Simulation summary

* Rh$_2$PdAuNi$_4$Ge$_4$ (space group I4mm): r²SCAN+SOC volume per atom 13.4 Å³ per atom
* MgCu2SiS4 (space group Pmn21), -1.2% biaxial strain in the (010) plane: rev-vdW-DF2 computed band gap 1.79 eV; vs observed: unstrained MgCu2SiS4 (Pmn21): band gap 3.2 eV (powder, UV/Vis/NIR diffuse reflectance)
* Zr2O (space group P-3m1): hybrid DFT (HSE06) computed band gap 0.00 eV
* Sn$_2$GeSi (space group R3m): GFN1-xTB (tight binding) C44 18.28 GPa, isotropic Poisson ratio (VRH) 0.358, Vickers hardness H$_V$ from an empirical formula 3.097 GPa, v$_L$ (polycrystal) 4.295 km s⁻¹, transverse wave speed c$_T$ in a polycrystalline solid 2.019 km s⁻¹, Debye temperature from elastic constants 223.1 K